According to HSE, ordered Sn0.875Si0.125 in P-43m (remark: doubtful: it includes the strain energy of another functional's geometry) has a formation energy from the elements of 0.06 eV/atom. At the HISS level, BaAuO2 in P63/mmc (+3.38% [0001]/[11-20] shear strain) (remark: doubtful: the run may have ended in a false, metastable or unconverged electronic or spin state) shows a lowest optical phonon frequency at Γ (imaginary shown as negative) of -628.3 cm⁻¹. According to r²SCAN, La2ZnPtO6 in R-3 has a lowest optical phonon frequency at Γ (imaginary shown as negative) of 51.63 cm⁻¹. At the r²SCAN level, Cs2KAlH6 in Fm-3m (remark: without LO-TO splitting) shows a highest phonon wavenumber at q = 0 (without LO–TO splitting) of 1513 cm⁻¹. At the optB88-vdW level, SrNbNO2 in I4cm shows a calculated bandgap energy of 1.23 eV. Experimentally, SrNbNO2 (perovskite, I4/mcm) has a band gap of 1.8 eV (powder, UV-vis diffuse reflectance spectroscopy). According to CHGNet 0.3.0 (machine-learned potential), ZrNi2P2 in I4/mmm ((100) biaxial strain, ε = -0.5%) has a lowest optical phonon frequency at Γ (imaginary shown as negative) of 48.60 cm⁻¹. At the GGA-PBEsol level, TiMo2TaSi4 in Pmm2 (+3% [010] uniaxial strain, lateral dimensions fixed) shows a lowest optical phonon frequency at Γ (imaginary shown as negative) of 100.2 cm⁻¹. At the LDA level, CsBa2TlI6 in R3 shows a calculated smallest valence-to-conduction band gap at the same k-point of 3.823 eV.